Simulation summary

## C14 Mg2Y (P63/mmc)
PET-OMat-S (machine-learned potential) results
ΔH_f: -0.08 eV atom⁻¹
experimental value: formation enthalpy = -42.61 kJ/mol (calorimetry)

## SnPt3S2Se6, sheet
TPSS results
remark: doubtful: it includes the strain energy of another functional's geometry
ΔH_f: -0.35 eV atom⁻¹

## TiAu4 (I4/m)
PBEsol results
ΔH_f: -0.33 eV atom⁻¹

## ordered Hf0.5Ti0.5Si0.5Ge0.5Te4, atomically thin sheet
PBE results
ΔH_f: -0.39 eV atom⁻¹

## Be2Mg2ZnO5 (Imm2)
PBEsol results
ΔH_f: -2.42 eV atom⁻¹

## HfZrN2 (I41/amd)
rev-vdW-DF2 results
ΔH_f: -2.08 eV atom⁻¹

## AlGa3P2As2 (Pm)
LDA results
ΔH_f: -0.38 eV atom⁻¹

## IrPtGeSi (Pmn21)
PET-MAD-S 1.6 (machine-learned potential) results
ΔH_f: -0.58 eV atom⁻¹

## Na2Ga3 (I4/mmm)
LDA results
ΔH_f: -0.11 eV atom⁻¹

## Hf4ZrSe10 (C2/m)
r²SCAN+D3(BJ) results
ΔH_f: -1.57 eV atom⁻¹

## alpha-tin selenide, atomically thin sheet, 1L nanosheet
LDA results
remark: doubtful: it includes the strain energy of another functional's geometry
ΔH_f: -0.28 eV atom⁻¹

## Mg2TiSiO6 (R3)
MACE-MPA-0 (machine-learned potential) results
ΔH_f: -2.91 eV atom⁻¹

## Mn3CuAs2 (P4mm)
r2SCAN results
remark: doubtful: it includes the strain energy of another functional's geometry
ΔH_f: -0.19 eV atom⁻¹

## Ga3TeSeS, sheet
PBEsol results
remark: doubtful: it includes the strain energy of another functional's geometry
ΔH_f: -0.47 eV atom⁻¹

## sphalerite-type cadmium selenide
PBEsol results
ΔH_f: -0.57 eV atom⁻¹
experimental value: CdSe (α (hexagonal), P63mc): formation enthalpy = -0.705 eV/atom (298 K)

## Sr6GaBiO2 (P4/mmm)
r2SCAN results
ΔH_f: -1.59 eV atom⁻¹

## ordered Sn0.25Ge0.25Si0.5O2 (C2)
PBE results
ΔH_f: -2.10 eV atom⁻¹

## Sb4SeS3I4 (Pm)
PBEsol results
ΔH_f: -0.42 eV atom⁻¹

## BaSrRuO4 (I4mm)
PBEsol results
ΔH_f: -2.16 eV atom⁻¹

## potassium bismuthate (R-3c)
PBEsol+D3 results
ΔH_f: -1.16 eV atom⁻¹

## ScAl3O6 (Cm)
PBEsol results
ΔH_f: -3.11 eV atom⁻¹

## In4AlGaPAs5 (Cm)
SevenNet-l3i5 (machine-learned potential) results
ΔH_f: -0.30 eV atom⁻¹

## ScCoSn (Fmmm)
PET-OMat-S (machine-learned potential) results
ΔH_f: -0.29 eV atom⁻¹

## Sc2In2AlN5 (C2/m)
PBEsol results
ΔH_f: -0.97 eV atom⁻¹